Al3B5P8 in P3m1
functional: PBE+D3(BJ)
volume: 15.4 Å³ per atom

CoNiSi4 in R-3m, (10-10)-plane biaxial strain: +0.5%
functional: GFN1-xTB (tight binding)
volume: 14.2 Å³ per atom

ErNi2Sn in P63/mmc
functional: PBE
volume: 17.3 Å³ per atom

Sr2HfSnO6 in P4/mmm
functional: SevenNet-0+D3(BJ) (machine-learned potential)
volume: 13.8 Å³ per atom

Al3P2As in Imm2
functional: PBEsol
volume: 21.2 Å³ per atom

CdZnH2F2 in Cmmm, pressure: 10 GPa
functional: SevenNet-0 (machine-learned potential)
volume: 10.8 Å³ per atom

CdZn2S2Se in P3m1, +2.4% biaxial strain in the (0001) plane
functional: Stillinger-Weber (force field)
volume: 22.9 Å³ per atom

LaYCo4Au4As4 in Pm, +1% [100] uniaxial strain
functional: PBEsol
volume: 16.8 Å³ per atom

Ni2WSn in Fm-3m
functional: SevenNet-l3i5 (machine-learned potential)
volume: 14.2 Å³ per atom

CdSnPSb in R3m
functional: PBEsol
volume: 29.4 Å³ per atom

ScInN2 in Cm, -2.25% uniaxial strain along [010]
functional: PET-MAD-S 1.6+D3(BJ) (machine-learned potential)
volume: 11.6 Å³ per atom

elpasolite Cs2LiYCl6 in Fm-3m, -1% uniaxial strain along [110]
functional: r²SCAN
volume: 28.7 Å³ per atom
experiment: unstrained Cs2LiYCl6 (Fm-3m): volume 28.82 Å³/atom (diffraction)

sulphohalite (Na6S2O8FCl)
functional: PBEsol
volume: 14.2 Å³ per atom
experiment: volume 14.19 Å³/atom (diffraction)

rock-salt VN in Fm-3m
functional: PBEsol
volume: 8.6 Å³ per atom
experiment: volume 8.82 Å³/atom (293 K, diffraction)

pyrochlore Cd2Sb2O7
functional: PBEsol
volume: 12.5 Å³ per atom

ScBP2 in P-3m1, pressure: 7.5 GPa
functional: PBEsol
volume: 13.9 Å³ per atom

BiSe in P63/mmc
functional: GFN1-xTB (tight binding)
volume: 24.4 Å³ per atom
experiment: BiSe (Fm-3m): volume 26.87 Å³/atom (diffraction)

Na2Al2SSe3 in P3m1
functional: PBE+D3(BJ)
volume: 24.3 Å³ per atom

CuInS2 in C2/m
functional: PET-MAD-S 1.6 (machine-learned potential)
volume: 17.7 Å³ per atom
experiment: CuInS2 (I-42d): volume 21.22 Å³/atom (diffraction)

Hf2Au in I4/mmm, (001)-plane biaxial strain: +3%
functional: PET-OMat-S (machine-learned potential)
volume: 20.9 Å³ per atom
experiment: unstrained Hf2Au (I4/mmm): volume 20.19 Å³/atom (diffraction)

InSc2AlN4 in P3m1
functional: PBE
volume: 13.9 Å³ per atom

Si3GeSn2 in I-4m2, pressure: 3 GPa
functional: GFN1-xTB (tight binding)
volume: 24.8 Å³ per atom

BaCeNCl3 in Ima2, (001)-plane biaxial strain: +1.2%
functional: PBE
volume: 26.7 Å³ per atom

rocksalt YSb in Fm-3m, pressure: 3 GPa
functional: PBEsol
volume: 27.4 Å³ per atom
experiment: YSb (Fm-3m) at ambient pressure: volume 29.28 Å³/atom (diffraction)

antifluorite Na2Se in Fm-3m, -1% [001] uniaxial strain
functional: LDA
volume: 24.5 Å³ per atom
experiment: unstrained Na2Se (Fm-3m): volume 26.31 Å³/atom (diffraction)

Sr4Sn3 in I-43d
functional: PET-OMat-S (machine-learned potential)
volume: 36.9 Å³ per atom

Li4Na2HgPb in P4/mmm, (001)-plane biaxial strain: +1.6%
functional: BLYP
volume: 21.8 Å³ per atom

rock-salt GaP in Fm-3m, at 1.5 GPa
functional: r2SCAN+rVV10
volume: 16.3 Å³ per atom
experiment: GaP (F-43m) at ambient pressure: volume 20.24 Å³/atom (diffraction)

Ge2SbGaSe5 in P3m1
functional: LDA
volume: 22.1 Å³ per atom

cubic Ca2Ge
functional: revTPSS
volume: 29.9 Å³ per atom
experiment: Ca2Ge (P63mc): volume 31.39 Å³/atom (diffraction)

In in Im-3m
functional: BLYP
volume: 32.0 Å³ per atom
experiment: In (I4/mmm): volume 26.02 Å³/atom (diffraction)

Li2NbBiO6 in R-3
functional: PBE
volume: 11.6 Å³ per atom